{"compound": "Mg4H5F3", "space_group": "Imm2", "method": "GGA-PBEsol", "B_0 [GPa]": 66}
{"compound": "GaP", "method": "rSCAN", "m_e* [m0]": 0.31, "experiment": "electron mass 0.25 m_e (n-type, cyclotron mass, B along [100], pulsed-field cyclotron resonance)"}
{"compound": "AlWCN", "space_group": "P3m1", "method": "LAK", "remark": "doubtful: it includes the strain energy of another functional's geometry", "formation energy per atom [eV/atom]": -0.3}
{"compound": "NaCl-type SrO", "method": "PBEsol+D3(BJ)", "shear modulus (VRH average) [GPa]": 66.68, "Young's modulus E in the Hill approximation [GPa]": 164.2, "C11 [GPa]": 212.8, "C12 [GPa]": 46.58, "C44 [GPa]": 57.51, "Poisson's ratio (Hill)": 0.232, "experiment": "shear modulus 58.7 GPa, Young's modulus 142.3 GPa (300 K, Hill average of single-crystal elastic constants), C11 160.1 GPa (cubic, single crystal, 300 K), C12 45 GPa (NaCl type, single crystal, 298 K, adiabatic), C44 59 GPa (rock salt, single crystal), Poisson's ratio 0.21"}
{"compound": "CuAu-type In0.5Ga0.5P", "system": "(001) biaxial strain, ε = +1.5%", "method": "PET-OMat-S+D3(BJ) (machine-learned potential)", "average volume per atom [Å^3/atom]": 23}
{"compound": "zinc-blende BP", "space_group": "F-43m", "system": "+0.5% uniaxial strain along [111]", "method": "GGA-PBE", "calculated E_g [eV]": 1.2, "experiment": "unstrained BP (adamantine, F-43m): band gap 2.0 eV (300 K)"}
{"compound": "NbRuRhCu", "space_group": "P4mm", "system": "on the lattice of NbRuRhAl", "method": "vdW-DF2", "average DOS within approximately ±0.2 eV of the Fermi level [states/eV per atom]": 0.640, "mean carrier speed at the Fermi energy [10⁵ m/s]": 3.590}
{"compound": "Ga2AlP2Sb", "space_group": "I-4m2", "method": "LDA", "remark": "without LO-TO splitting", "ω_max(Γ) [cm⁻¹]": 418}